DFT results

As measured, Y2Si2O7 (P21/m) has a volume of 12.79 Å³/atom (diffraction). Y2Si2O7 (space group P21/m) was studied in r2SCAN+D3(BJ), where its mean atomic volume equals 12.7 A^3/atom.

MoReS2Te2 (space group P-6m2) was studied in PBE+D3(BJ), where its enthalpy of formation equals -0.29 eV per atom.

Within HSE06 hybrid DFT, Fe8CN (space group Fm-3m) is found to have a magnetic moment per atom of 2.33 Bohr magnetons per atom.

Within DFT-LDA, NbRu2Al (space group P4/mmm) (uniaxial strain ε = -1.2% along [100]) is found to have a density of electronic states g(E) within roughly 0.2 eV on either side of the Fermi level of 0.324 states/eV per atom.

Within GGA-PBEsol, PdNi (space group P-3m1) ((0001) in-plane biaxial strain of -1%) is found to have a magnetic moment per atom of 0.49 Bohr magnetons per atom.

BaK2S2 (space group P-3m1) was studied in GGA-PBE, where its lowest ω_opt(Γ) (< 0 if imaginary) equals 73.31 cm^-1.

CsNiCl3 (space group P63/mmc) was studied in r2SCAN meta-GGA, where its magnetic moment per atom equals 0.40 Bohr magnetons per atom.

Within HSE06 hybrid DFT, GeSiCSn (space group P3m1) ((0001) in-plane biaxial strain of +0.8%) (remark: doubtful: it includes the strain energy of another functional's geometry) is found to have a strain energy of 4.981 meV/atom.

Within GGA-PBE, Ti4MnTl2 (space group I4/mcm) is found to have a largest single-site spin moment (m_max) of 0.000 μ_B.

A sheet of SnSSe (uniaxial strain of -2.4% parallel to the shortest primitive vector) was studied in optB88-vdW (remark: doubtful), where its conduction band minimum below the vacuum level equals 6.00 eV.

TiWN2 (space group P-6m2) ((0001) in-plane biaxial strain of -1%) was studied in GGA-PBEsol, where its cell parameter a equals 2.838 Å, its unit-cell parameter c equals 5.458 Å, its density equals 11.32 g/cm3, its mean nearest-neighbor separation equals 2.122 Å, its shortest N–neighbor distance in the first coordination shell equals 2.111 Å and its longest N–X distance (X = first-shell neighbor) equals 2.154 Å.

ordered Zr0.5Ti0.5Se2 (space group P2/c) was studied in GGA-PBEsol, where its density equals 5.394 g/cm3, its mean nearest-neighbor separation equals 2.531 Å, its cell parameter a equals 6.415 Å, its cell length b equals 7.296 Å, its unit-cell parameter c equals 6.389 Å and its conventional unit cell angle β equals 110.5 degrees.

Within GGA-PBEsol, HfTaN2 (space group P-3m1) is found to have a density of electronic states g(E) within roughly 0.2 eV on either side of the Fermi level of 0.410 states/eV per atom, a mean magnitude of the group velocity on the Fermi surface of 4.953 10⁵ m/s, an unscreened plasma energy averaged over polarisation directions of 5.361 eV, an in-plane Drude plasma frequency of 5.968 eV, a direction-averaged ρλ of 9.890 10⁻¹⁶ Ω m² and a basal-plane resistivity scaling figure of merit (ρ_0λ) of 7.978 10⁻¹⁶ Ω m².

2H-LiNbS2 (space group P63/mmc) (at 8 gigapascals) was studied in GGA-PBE (remark: without LO-TO splitting), where its top zone-centre optical mode equals 506 cm^-1.

Within GGA-PBEsol, PbTa2O6 (space group Pnma) (uniaxial strain ε = +1.6% along [001]) is found to have a mean atomic volume of 13.4 A^3/atom.

TiSSe (space group P63mc) was studied in optB88-vdW (remark: doubtful: the gap is so narrow that the bands may be crossed or inverted), where its calculated smallest direct gap equals 0.722 eV.

Within GGA-PBE, Ag2InSn (space group P-6m2) (+0.75% uniaxial strain along [0001]) is found to have a cell parameter a of 3.308 Å, a unit-cell parameter c of 9.369 Å, a density of 8.401 g/cm3, a mean nearest-neighbor separation of 2.999 Å, a shortest Ag–neighbor distance in the first coordination shell of 2.977 Å and a longest Ag–X distance (X = first-shell neighbor) of 3.308 Å.

Within GGA-PBEsol, ZrNbN2 (space group R-3m) is found to have a density of electronic states g(E) within roughly 0.4 eV on either side of the Fermi level of 0.364 states/eV per atom.

Within PET-MAD-S 1.6 (machine-learned potential), Si3Ge2Sn (space group Imm2) (uniaxial strain ε = -2.4% along [100]) is found to have a mean atomic volume of 23.0 A^3/atom.

Within r2SCAN+D3(BJ), Al3SbAs2 (space group P3m1) is found to have a directional harmonic mean hole mass ⟨1/m_h*⟩⁻¹ of 0.267 m0.

Within PET-MAD-S 1.6 (machine-learned potential), InAl2BSb4 (space group R3m) is found to have a Voigt–Reuss–Hill shear modulus of 27.16 GPa, an aggregate Young's modulus Y (VRH) of 69.56 GPa, an elastic tensor component C11 of 87.25 GPa, an elastic tensor component C12 of 31.41 GPa, an elastic tensor component C13 of 31.14 GPa and an elastic tensor component C33 of 118.0 GPa.

ordered PtS0.6Se1.4 (space group Cm) was studied in PBE+D3(BJ), where its mean distance d_avg of the 6 nearest atoms from the Pt site equals 2.489 Å.

A sheet of PtSe2 was studied in GGA-PBE, where its electron band mass equals 0.30 m0.

Within GGA-PBEsol, Li2SnTeO6 (space group R3) is found to have a directional harmonic mean hole mass ⟨1/m_h*⟩⁻¹ of 2.360 m0.

In the lab, unstrained ZnS (zincblende, F-43m) shows an electronic permittivity of 5. wurtzite ZnS (space group P63mc) (ε_biax = +2.4% in the (0001) plane, all other strains zero) was studied in GGA-PBE, where its lowest ω_opt(Γ) (< 0 if imaginary) equals 71.20 cm^-1 and its mean clamped-ion dielectric constant equals 5.888.

Within PBE+D3(BJ), ordered BiSbSe0.5Te2.5 (space group Cm) (uniaxial strain ε = +3% along [010]) is found to have a cell parameter a of 19.82 Å, a cell length b of 4.412 Å, a unit-cell parameter c of 7.376 Å, a density of 7.167 g/cm3, a mean nearest-neighbor separation of 2.997 Å and a shortest Te–neighbor distance in the first coordination shell of 2.964 Å.

ordered ZnS0.5Te0.5 (space group P3m1) ([1-100]–[11-20] shear strain: +1.12%) was studied in Stillinger-Weber (force field), where its strain energy equals 0.404 meV/atom and its shearing stress (τ) equals 0.471 GPa.

Within revPBE, MgTl2C2 (space group P-3m1) is found to have an enthalpy of formation of 1.23 eV per atom.

Within HSE06@PBE, moschelite (HgI) (uniaxial strain ε = -0.75% along [100]) is found to have a calculated smallest direct gap of 2.599 eV.

Within rev-vdW-DF2, HfSSe (space group P-3m1) is found to have a mean atomic volume of 23.4 A^3/atom.

Within DFT-LDA, TiMoN (space group I-4m2) ((001) in-plane biaxial strain of +1.6%) is found to have a density of electronic states g(E) within roughly 0.2 eV on either side of the Fermi level of 0.576 states/eV per atom.

Within AM05, Ta2NbCrN4 (space group P3m1) (remark: doubtful) is found to have a calculated band gap of 0.00 eV.